LaZn2Al2 in I4/mmm
functional: r²SCAN
remark: without LO-TO splitting
highest zone-center phonon: 266 cm⁻¹

LiZrPtIn in F-43m, +1% biaxial strain in the (001) plane
functional: r²SCAN
density: 9.748 g/cm³
mean distance to the nearest neighbour: 2.827 Å
shortest distance from In to its first shell of neighbours: 2.827 Å
longest distance from In to its first shell of neighbours: 2.827 Å
strain normal to the (001) plane: -1.093 %

Ti<sub>3</sub>Si<sub>4</sub>C<sub>7</sub> in R3m
functional: optB88-vdW
remark: doubtful: it includes the strain energy of another functional's geometry
formation energy: -0.2 eV per atom

CaTaO<sub>3</sub> in Imma
functional: GGA-PBEsol
density of states within about 0.4 eV of the Fermi level: 0.325 states/eV per atom

PbSn<sub>4</sub>Se<sub>5</sub> in R-3m
functional: GGA-PBEsol
bulk modulus: 55 GPa

Zr<sub>3</sub>C<sub>2</sub>P in P6<sub>3</sub>/mmc
functional: LDA
volume: 14 Å³ per atom

AuPd<sub>3</sub>In<sub>2</sub> in Amm2
functional: GGA-PBEsol
volume: 17 Å³ per atom

C<sub>6</sub>N<sub>4</sub> (tetracyanoethylene) in P2<sub>1</sub>/c, at 0.5 GPa
functional: r2SCAN+D3(BJ)
lattice constant a: 6.814 Å
lattice constant b: 5.947 Å
lattice constant c: 9.321 Å
density: 1.474 g/cm³
mean distance to the nearest neighbour: 1.195 Å
shortest distance from C to its first shell of neighbours: 1.153 Å
expt.: C6N4 (P21/c): b = 6.21 Å (295 K, X-ray diffraction, on the paper's own axes)